First-principles data

Q: What does GGA-PBE give for cubic PbTiO<sub>3</sub> (Pmmm initial structure) (remark: doubtful: it includes the strain energy of another functional's geometry)?
A: The energy relative to the P4mm structure is 35.63 meV/atom.

Task: estimate the r²SCAN result for TlNiFeF6 (space group C2/c).
Answer: largest spin moment on one atom 4.260 μB

Task: estimate the PET-MAD-S 1.6+D3(BJ) (machine-learned potential) result for AlN (space group F-43m).
Answer: energy relative to the wurtzite structure 12.65 meV/atom

Task: estimate the GGA-PBE result for CuAl<sub>4</sub> (space group Ccce) (under 10 GPa).
Answer: density of states within about 0.2 eV of the Fermi level 0.302 states/eV per atom

Measurements on unstrained NaH (Fm-3m) find a volume of 14.53 Å³/atom (diffraction).
Q: What does GGA-PBEsol give for rock-salt NaH (-1.5% isotropic strain within the (001) plane)?
A: The volume is 13.5 Å³ per atom.

Task: estimate the PET-MAD-S 1.6 (machine-learned potential) result for ZrMoC2 (space group P4/mmm).
Answer: bulk modulus 253 GPa

Task: estimate the optB88-vdW result for WReTe<sub>4</sub> (space group P-6m2).
Answer: energy of formation 0.11 eV per atom

Task: estimate the GGA-PBEsol result for AgGaO<sub>2</sub> (space group P6<sub>3</sub>/mmc) (using the AgAlO<sub>2</sub> cell parameters).
Answer: static permittivity 11.6

Task: estimate the GGA-PBEsol result for Ca<sub>2</sub>TiSnO<sub>6</sub> (space group P4/mmm).
Answer: volume 12.2 Å³ per atom

Task: estimate the MS2 result for WTiO4 (space group Pmn21).
Answer: density of states within about 0.4 eV of the Fermi level 0.381 states/eV per atom

Task: estimate the r²SCAN result for PdCoSi (space group P-62m).
Answer: energy of formation -0.38 eV per atom

Q: What does PET-MAD-S 1.6 (machine-learned potential) give for TiW<sub>5</sub> (space group Cmmm) (under 3 GPa)?
A: The volume is 15.8 Å³ per atom.

Task: estimate the PBE+U result for Eu<sub>2</sub>CdB<sub>6</sub>O<sub>12</sub> (space group R-3).
Answer: largest spin moment on one atom 6.740 μB

Q: What does GGA-PBE give for InGa7PAs7 (space group Cm) (remark: doubtful: the gap is so narrow that the bands may be crossed or inverted)?
A: The calculated band gap is 0.03 eV.

Q: What does r²SCAN give for ScAlN<sub>2</sub> (space group R-3m)?
A: The lowest optical phonon at the zone centre (negative if imaginary) is 220.3 cm⁻¹, the mean electronic relative permittivity is 7.135, the long-wavelength refractive index (mean over directions) is 2.671 and the birefringence (extraordinary less ordinary index) is -0.027.

Task: estimate the PBE+U result for Gd2Cr3Mn9As7 (space group P-6).
Answer: lattice constant a 9.923 Å and lattice constant c 3.677 Å

Q: What does HSE06@PBE give for nitratine (NaNO<sub>3</sub>) (under 8 GPa)?
A: The calculated smallest direct gap is 5.604 eV.

Task: estimate the GGA-PBEsol result for AlB2-type HfB<sub>2</sub> (space group P6/mmm) (under uniaxial strain of +1.6% in the [0001] direction, other dimensions fixed).
Answer: lowest optical phonon at the zone centre (negative if imaginary) 438.0 cm⁻¹

Q: What does GGA-PBEsol give for CdZnS2 (space group P3m1) (-0.5% biaxial strain in the (0001) plane)?
A: The hole mass (harmonic mean over directions) is 0.409 m_e, the energy relative to the unstrained cell is 0.516 meV/atom and the mean in-plane stress, positive in tension is -0.578 GPa.

Task: estimate the HSEsol result for GeC<sub>3</sub>O<sub>8</sub> (space group C2) (+1% [100] uniaxial strain).
Answer: calculated band gap 6.43 eV

Q: What does GGA-PBEsol give for AlGa<sub>2</sub>N<sub>3</sub> (space group I-4m2)?
A: The mean electron mass is 0.21 electron masses.

When unstrained AlSb (zincblende, F-43m) is measured, the band gap is 1.62 eV.
Q: What does GW (G0W0@LDA) give for wurtzite AlSb (space group P6<sub>3</sub>mc) ((0001) biaxial strain, ε<sub>∥</sub> = +2.4%, ε<sub>⊥</sub> = 0)?
A: The calculated band gap is 0.90 eV.

Q: What does PBE+D3(BJ) give for In<sub>2</sub>Ga<sub>2</sub>Se<sub>3</sub>Te (space group P3m1) (remark: without LO-TO splitting)?
A: The top optical phonon is 257 cm⁻¹.

Q: What does LDA give for Ge<sub>7</sub>Si (space group C2/m) (+0.5% isotropic strain within the (001) plane)?
A: The energy relative to the unstrained cell is 0.605 meV/atom and the mean in-plane stress, positive in tension is 0.892 GPa.

Task: estimate the LDA result for CaPbSn2O6 (space group P4/mmm).
Answer: calculated band gap 1.90 eV

In the lab, MgTe2 (Pa-3) shows a volume of 28.89 Å³/atom (diffraction).
Q: What does LDA give for MgTe<sub>2</sub> (space group P6<sub>3</sub>/mmc)?
A: The volume is 32.4 Å³ per atom.

Q: What does GGA-PBE give for Hf2Ta3C5 (space group C2/m) (-3% uniaxial strain along [010]) (remark: doubtful)?
A: The energy relative to the unstrained cell is 23.36 meV/atom.

Task: estimate the GGA-PBE result for Na2Li2TeSe3 (space group P3m1) (at 0.5 GPa).
Answer: change in volume -1.957 %

Q: What does GGA-PBEsol give for Ir<sub>7</sub>Ni (space group C2/m) (+1.2% isotropic strain within the (100) plane)?
A: The volume is 13.9 Å³ per atom.

Task: estimate the LDA result for CuSb<sub>2</sub>Au (space group Cmmm) (using the AgSb<sub>2</sub>Au cell parameters).
Answer: density of states within about 0.2 eV of the Fermi level 0.406 states/eV per atom and mean Fermi velocity 11.61 10⁵ m/s

Q: What does PBE+U give for SrCaCr<sub>2</sub>O<sub>4</sub> (space group I4/mmm) (remark: not the ground state)?
A: The density of states within about 0.2 eV of the Fermi level is 0.054 states/eV per atom, the spin polarisation near the Fermi level is 50.59 % and the largest spin moment on one atom is 3.607 μB.

Q: What does GGA-PBE give for Nb2MoRu9 (space group P4/mmm) (-3% biaxial strain in the (110) plane)?
A: The density of states within about 0.4 eV of the Fermi level is 1.014 states/eV per atom, the energy relative to the unstrained cell is 50.43 meV/atom and the mean in-plane stress, positive in tension is -18.67 GPa.